First-principles data

At the PW91 level, ordered ZnTe₀.₂₅Se₀.₅S₀.₂₅ [P4̄2m] shows an elastic stiffness coefficient c13 of 41.94 GPa, an elastic stiffness coefficient c33 of 73.98 GPa, an elastic stiffness coefficient c44 of 31.25 GPa, a Hill-averaged Poisson ratio of 0.303, a longitudinal wave velocity of the polycrystalline aggregate of 4.164 km s⁻¹ and a speed of sound (shear waves, polycrystal) of 2.212 km s⁻¹.
At the r2SCAN level, In₂GaP₃ [P3m1] shows a unit-cell edge length a of 4.069 angstrom, a lattice parameter c of 20.02 angstrom, a crystal density of 4.540 g/cm³ and a mean distance to the closest neighbouring atom of 2.463 angstrom.
According to r2SCAN, ordered SnSe₀.₂₅S₀.₂₅Te₀.₅ [P4/mmm] has a crystal density of 5.954 g/cm³, a mean distance to the closest neighbouring atom of 3.082 angstrom, a unit-cell edge length a of 6.165 angstrom, a lattice parameter c of 6.172 angstrom and an average Sn-site bond length (6 nearest neighbors) of 3.084 angstrom.
At the RPBE level, a 2D sheet of ScSbSeTe₂ (-0.5% uniaxial strain along a shortest lattice vector) (remark: doubtful) shows an EA of 4.7 eV.
According to EAM (force field), TiMoCoAl [Pmmm] (+3% biaxial strain in the (010) plane, other dimensions held) (remark: doubtful: it relaxed to a cell whose proportions differ from the given one's by over 8%) has a strain energy of 22.86 meV per atom and a mean in-plane stress σ∥ (positive = tensile) of 7.291 GPa.
At the GW (G0W0@PBE) level, zinc-blende gallium(III) nitride (+1.6% biaxial strain in the (001) plane) shows a calculated E_gap of 2.7 eV. Experimentally, unstrained GaN (zinc blende, F-43m) has a band gap of 3.28 eV (direct).
At the PBE level, silver bismuth disulfide [R3̄m] shows a calculated lowest direct bandgap of 1.855 eV.
At the PBEsol level, Ni₃Cd₃AlAs [Pmm2] (at 7.5 GPa) shows a unit-cell edge length a of 3.506 angstrom, a b of 8.113 angstrom, a lattice parameter c of 4.060 angstrom, a crystal density of 8.844 g/cm³, a mean distance to the closest neighbouring atom of 2.545 angstrom and a shortest bond length from Ni to its first coordination sphere of 2.487 angstrom.
According to PET-OMat-S (machine-learned potential), orthorhombic MgSiN2 [Pna21] (+3% biaxial strain in the (010) plane, other dimensions held) has a strain energy of 22.24 meV per atom and a mean in-plane stress σ∥ (positive = tensile) of 10.39 GPa.
According to PBEsol, CoAgAl₂ [P4/mmm] has a cell volume per atom of 14 Å^3/atom.
At the PBEsol level, ordered Al₀.₈In₀.₂N [R3̄m] shows a wavenumber of the lowest-lying optical phonon at the Brillouin zone centre (negative if imaginary) of 118.0 1/cm, a relative permittivity εr (electronic contribution, averaged over directions) of 6.028, a n_avg (long-wavelength limit, mean over directions) of 2.455 and an optical birefringence (extraordinary minus ordinary) of 0.055. When Al0.8In0.2N (alloy, P63mc) is measured, the electronic permittivity is 4.57 (film, in the basal plane, 300 K, spectroscopic ellipsometry) and the size of the birefringence is 0.068 (film, at 413 nm, optically positive, spectroscopic ellipsometry).
At the RPBE level, brownmillerite Sr2In2O5 [Ima2] shows a calculated lowest direct bandgap of 1.140 eV.
At the PBE+D3(BJ) level, ordered MoSe₁.₅Te₀.₅ [P3m1] (+0.5% biaxial strain in the (0001) plane) shows a wavenumber of the lowest-lying optical phonon at the Brillouin zone centre (negative if imaginary) of 30.47 1/cm.
At the PBE level, VMnGa₅ [Cmmm] shows a net spin moment of 0.4 μB/atom.
According to PBEsol, diamond cubic Si [Fd-3m] has a G_Hill of 60.91 GPa, an E_Hill of 150.2 GPa, an elastic stiffness coefficient c11 of 155.7 GPa, an elastic stiffness coefficient c12 of 62.75 GPa and an elastic stiffness coefficient c44 of 72.99 GPa. When it is measured, the shear modulus is 66.2 GPa, the Young's modulus is 161 GPa (polycrystal), the C11 is 165.64 GPa (single crystal, 298 K, pure, ultrasonic), the C12 is 63.9 GPa (diamond cubic, single crystal, 300 K, picosecond acoustics phonon imaging) and the C44 is 80 GPa (single crystal, 300 K).
According to PET-OMAD-S (machine-learned potential), HfMoN₂ [P3̄m1] (+0.75% uniaxial strain along [1-100]) has a strain energy of 0.570 meV per atom and a uniaxial stress σ (positive in tension) of 2.306 GPa.
According to PBE+D3(BJ), Hf2ZrSe6 [P-3m1] (+1.2% biaxial strain in the (0001) plane) has a cell volume per atom of 25 Å^3/atom.
According to SCAN, a 2D sheet of cadmium(II) oxide has an EA of 4.4 eV.
According to optB86b-vdW, TaWN₂ [Pmm2] (Pmm2 order with 17% unlike pairs) has a calculated E_gap of 0.0 eV.
At the PET-OMAD-S (machine-learned potential) level, NaLiC2 [C2] shows a heat of formation of 0.2 eV/atom.
At the r2SCAN level, Mg2SnTiO6 [Pmm2] shows a heat of formation of -2.4 eV/atom.
According to r2SCAN, Pt₄CoAl₃ [P3m1] (remark: doubtful: it includes the strain energy of another functional's geometry) has a heat of formation of -0.6 eV/atom.
According to PET-OMAD-S (machine-learned potential), YScAl₂N₄ [Pmm2] (-2.25% biaxial strain in the (100) plane) has a cell volume per atom of 10 Å^3/atom.
According to revPBE+D3(BJ), ordered In₀.₅Ga₀.₅Sb [P3m1] has a cell volume per atom of 31 Å^3/atom.